Simulation summary

According to GGA-PBEsol, TiZrHfN$_{3}$ (#156) (biaxial ε$_{∥}$ = -0.5%, (0001) plane) has a volume per atom of 10.8 A^3/atom. According to PET-OMAD-S (machine-learned potential), Al$_{2}$GaSb$_{2}$As (#156) (biaxial ε$_{∥}$ = +3%, (10$\bar{1}$0) plane) has a volume per atom of 27.8 A^3/atom. According to GFN1-xTB (tight binding), W (biaxial ε$_{∥}$ = -4.5%, (001) plane) has a volume per atom of 16.4 A^3/atom. As measured, unstrained W (Im-3m) has a volume of 15.85 Å³/atom (diffraction). According to MACE-MPA-0 (machine-learned potential), VTi$_{3}$O$_{8}$ (#115) has a volume per atom of 11.7 A^3/atom. According to GGA-PBE, CdKCO$_{3}$F (#187) has a volume per atom of 14.6 A^3/atom. Experimentally, it has a volume of 14.44 Å³/atom (293 K, diffraction). At the MACE-MPA-0 (machine-learned potential) level, TaScBa$_{2}$O$_{6}$ (#38) shows a volume per atom of 14.6 A^3/atom. According to GGA-PBE, CoFe (Cmmm) has a volume per atom of 11.4 A^3/atom. When CoFe (Pm-3m) is measured, the volume is 11.66 Å³/atom (diffraction). According to EAM (force field), FeNi (#166) (under uniaxial strain of -0.5% in the [0001] direction) has a volume per atom of 11.2 A^3/atom. Experiment gives unstrained FeNi (P4/mmm) a volume of 11.49 Å³/atom (diffraction). At the GGA-PBEsol level, polar orthorhombic ZrO$_{2}$ (under 7.5 GPa) shows a volume per atom of 10.8 A^3/atom. When ZrO2 (Pca21) at ambient pressure is measured, the volume is 11.28 Å³/atom (diffraction). According to PET-OMAD-S (machine-learned potential), Al6P5N (P31m) (+2.4% biaxial strain in the (0001) plane) has a volume per atom of 19.0 A^3/atom. At the GGA-PBEsol level, beta-PdCu shows a volume per atom of 13.0 A^3/atom. Measurements on PdCu (Pm-3m) find a volume of 13.34 Å³/atom (diffraction). At the GGA-PBEsol level, InGeSbTe$_{4}$ (#119) (under 6 GPa) shows a volume per atom of 27.1 A^3/atom. At the MACE-MPA-0 (machine-learned potential) level, Mg2HgZnO4 (P4mm) (P4mm order with 57% unlike pairs) shows a volume per atom of 11.9 A^3/atom. According to PET-OMat-S (machine-learned potential), Hf4Co7Ge6 (Im-3m) (+1.2% biaxial strain in the (110) plane) has a volume per atom of 14.4 A^3/atom. At the PET-OMAD-S (machine-learned potential) level, Mg2CdZnTe4 (P1) shows a volume per atom of 32.2 A^3/atom. According to PET-MAD-S 1.6 (machine-learned potential), Hf3SnO8 (Pmm2) has a volume per atom of 11.2 A^3/atom.